We ran PBE on Fe5NiO8 (R-3m) (+1% biaxial strain in the (0001) plane) (remark: not the ground state) and found that its atomic volume is 10.9 Å³ per atom.
We ran PET-OMAD-S (machine-learned potential) on tetragonal Ba2ScVN4 (P4mm) (-1.2% biaxial strain in the (100) plane) and found that its atomic volume is 15.7 Å³ per atom.
When monoclinic AgCuSnSe3 (Cm) is calculated with MACE-MPA-0 (machine-learned potential), the atomic volume is 26.1 Å³ per atom.
We ran SevenNet-l3i5 (machine-learned potential) on orthorhombic AuCuSn8 (C222) (-3.6% biaxial strain in the (100) plane) and found that its atomic volume is 24.9 Å³ per atom.
We ran PET-MAD-S 1.6 (machine-learned potential) on hexagonal Hf4AlN3 (P6_3/mmc) and found that its atomic volume is 13.6 Å³ per atom.
We ran SevenNet-0+D3(BJ) (machine-learned potential) on orthorhombic Pb3ZrTi2O9 (Pmm2) (-1% biaxial strain in the (001) plane) and found that its atomic volume is 13.7 Å³ per atom.
When orthorhombic TiSi2O6 (C222) (at 3 GPa) is calculated with PET-MAD-S 1.6 (machine-learned potential), the atomic volume is 15.2 Å³ per atom.
We ran PBE on orthorhombic vanadium(III) orthophosphate (Cmcm) (remark: not the ground state) and found that its atomic volume is 11.1 Å³ per atom. As measured, VPO4 (Cmcm) has a volume of 10.65 Å³/atom (diffraction).
We ran optB86b-vdW on monoclinic Zn3PbSSe2Te (Pm) and found that its atomic volume is 26.7 Å³ per atom.
When beta-Si3N4 (P63/m) (+1.6% biaxial strain in the (0001) plane) is calculated with GFN1-xTB (tight binding), the atomic volume is 11.6 Å³ per atom. As measured, unstrained Si3N4 (P63/m) has a volume of 10.40 Å³/atom (295 K, diffraction).
When monoclinic ordered Zr0.5Ti0.5PdSi2 (Pm) (+1% biaxial strain in the (100) plane) is calculated with PBEsol, the atomic volume is 15.6 Å³ per atom.
We ran GFN1-xTB (tight binding) on tetragonal SiC3 (P-4m2) (+1.5% biaxial strain in the (001) plane) and found that its atomic volume is 8.4 Å³ per atom.
When tetragonal MnFe (P4/mmm) is calculated with PET-OMat-S (machine-learned potential), the atomic volume is 11.1 Å³ per atom.
When orthorhombic Ga2B2N3As (Pmm2) (at 3 GPa) is calculated with r2SCAN+rVV10, the atomic volume is 13.1 Å³ per atom.
When monoclinic ordered WS1.25Se0.75 (Cm) (Cm order with 50% unlike pairs) is calculated with r2SCAN+D3(BJ), the atomic volume is 18.9 Å³ per atom.
We ran PBEsol on hexagonal TiMoN2 (P-6) (+1.6% biaxial strain in the (0001) plane) and found that its atomic volume is 10.6 Å³ per atom.
We ran PBE on rhombohedral AuIn2 (R3m) (-0.75% uniaxial strain along [0001]) and found that its atomic volume is 25.2 Å³ per atom. When unstrained AuIn2 (Fm-3m) is measured, the volume is 22.91 Å³/atom (diffraction).
We ran SevenNet-0 (machine-learned potential) on MnSe (P63/mmc) and found that its atomic volume is 19.3 Å³ per atom. Measurements on MnSe (P63mc) find a volume of 24.70 Å³/atom (diffraction).
We ran PBEsol on rhombohedral InNbS4 (R-3m) (at 20 GPa) and found that its atomic volume is 15.5 Å³ per atom.
When orthorhombic tricobalt carbide (Pnma) (-2.4% uniaxial strain along [100]) is calculated with PBEsol, the atomic volume is 8.7 Å³ per atom.
When monoclinic Ti4NiCu3Al4 (Pm) (+1.5% biaxial strain in the (001) plane) is calculated with PET-OMat-S (machine-learned potential), the atomic volume is 14.9 Å³ per atom.
We ran PET-OMAD-S (machine-learned potential) on CsCl-type LaMg and found that its atomic volume is 30.0 Å³ per atom. Experimentally, it has a volume of 31.29 Å³/atom (diffraction).
We ran SCAN on AuCu3-type YTl3 and found that its atomic volume is 25.8 Å³ per atom. As measured, it has a volume of 25.63 Å³/atom (diffraction).
We ran TPSS on cubic lead hafnium oxide and found that its atomic volume is 14.1 Å³ per atom. In experiments on PbHfO3 (Pbam), the volume is 14.12 Å³/atom (diffraction).
We ran LDA on trigonal TaGeC2 (P3m1) (P3m1 order with 38% unlike pairs) and found that its atomic volume is 12.7 Å³ per atom.
We ran PBEsol on tetragonal Mn6In2CN (P4/mmm) (-1.5% biaxial strain in the (001) plane) and found that its atomic volume is 11.1 Å³ per atom.
When cubic V4N (Pm-3m) is calculated with PBEsol, the atomic volume is 11.7 Å³ per atom.
When orthorhombic LaAu2 (Imma) is calculated with r2SCAN, the atomic volume is 24.1 Å³ per atom.
When orthorhombic Mn2Ir5ZnP2 (Pbam) is calculated with PBE, the atomic volume is 14.5 Å³ per atom.
When Pd2Ag (Cmcm) (at 8 GPa) is calculated with vdW-DF-C09, the atomic volume is 14.6 Å³ per atom.
When monoclinic GaAl2N3 (Cm) (+1% biaxial strain in the (001) plane) is calculated with PBE, the atomic volume is 11.2 Å³ per atom.
We ran GFN1-xTB (tight binding) on SiC (P3m1) (+2% uniaxial strain along [0001]) and found that its atomic volume is 11.4 Å³ per atom. Experimentally, unstrained SiC (R3m) has a volume of 10.35 Å³/atom (diffraction).